First-principles data

HSE06@PBE run on ordered KCl0.5Br0.5 [No. 123] finished: theoretical bandgap = 5.76 eV
LAK run on CaH2GeO4 [No. 122] finished: me* = 0.42 m0
PBE+D3(BJ) run on SnSTe [No. 156], neutral H at an interstitial site, 24-atom cell finished: N(E) within ~0.4 eV of EF = 0.429 states/eV per atom
HSE06 run on CdInAlO4 [No. 8], neutral Al on the In site, under -1.6% of biaxial strain in the (11-20) plane (on the ordered crystal's own axes), 28-atom cell finished: theoretical maximum bandgap in the neighbourhood of the Fermi energy = 2.519 eV, theoretical E_gap (HOMO-LUMO) = 2.519 eV
LDA run on ordered GeS0.5Se0.5 [No. 26], free-standing 2D crystal, 1 layer finished: theoretical bandgap = 1.11 eV [measured: bulk GeS0.5Se0.5 (alloy, Pnma): band gap = 1.38 eV (polarised absorption and photoreflectance)]
PBE run on Hf4N3 [R3m], Zr substituting for Hf (site 2 of 4), 6.25% Zr finished: lattice constant a = 3.195 Å, c = 31.73 Å, mean distance between the dopant and its 3 nearest neighbours = 2.285 Å, relative change in volume per atom = 0.251 %
PBE+D3(BJ) run on ordered Cd0.5Hg0.5Te [No. 156], (11-20) surface, 4.6 Å film finished: conduction band minimum below the vacuum level = 2.96 eV
PBE run on orthorhombic zinc germanium dinitride [No. 33], (1 0 0) surface, 8.2 Å film finished: theoretical minimum direct energy gap = 1.254 eV [measured: bulk ZnGeN2 (Pna21): band gap = 3.2 eV (powder, diffuse reflectance at room temperature)]
PBE run on NbMoS4 [No. 187], neutral S on the Nb site, 24-atom cell finished: N(E) within ~0.4 eV of EF = 0.205 states/eV per atom
PBEsol run on WMoN2 [P-3m1] finished: E_form = -0.50 eV/atom
optB88-vdW run on BaIr2P2 [No. 139] finished: N(E) within ~0.4 eV of EF = 0.452 states/eV per atom
PBE run on ZnCdGeSiO6 [R3] finished: volume per atom = 10.6 Å3/atom
r2SCAN run on Ge2SiC3 [No. 8], neutral Si on the C site (site 3 of 3), 36-atom cell finished: maximum host-atom displacement = 0.283 Å
PBE run on ordered Zr0.5Ti0.5O2 [No. 119], (1 0 0) surface, 5.9 Å film finished: nearest-neighbor distance averaged over all atoms = 1.903 Å, slab thickness between the outermost nuclei = 4.867 Å, minimum distance between any two atoms = 1.751 Å
PBE run on Ta3Nb2VN6 [No. 174] finished: E_form = -1.13 eV/atom
PBE+rVV10L run on AuIn [No. 123], (1 1 0) surface, 5.3 Å film (remark: doubtful: it includes the strain energy of another functional's geometry) finished: surface energy γ = 0.60 J/m2
HSE06@PBE run on ordered Hf0.8Zr0.2Se2 [No. 12], free-standing 2D crystal, 1 layer finished: conduction band minimum below the vacuum level = 4.59 eV
PBEsol run on Ge2ScSbTe5 [No. 8], (0 1 0) surface, 8.9 Å film finished: surface energy γ = 0.28 J/m2
HSE06@PBE run on gamma-TeO2 [P212121], (010) surface, 10.2 Å film finished: ionisation energy = 6.70 eV
r2SCAN+rVV10 run on cotunnite (plumbous chloride), neutral Cl vacancy (4-fold site), 24-atom cell finished: total spin moment ms of the cell = 1 μB, largest on-site spin moment = 0.121 μB
r2SCAN+SOC run on Sn2Si4C5Ge [Cm], Sb substituting for Si (site 1 of 4), 1 in 12 finished: N(E) within ~0.4 eV of EF = 0.093 states/eV per atom
LDA run on zinc tin trioxide [No. 12] (remark: doubtful) finished: ε(0) = 13.5
PBEsol run on CsSeO4 [I41/amd] finished: volume per atom = 19.9 Å3/atom
PBEsol run on PbSnSSe [No. 160], (11-20) surface, 6.3 Å film finished: theoretical minimum direct energy gap = 0.655 eV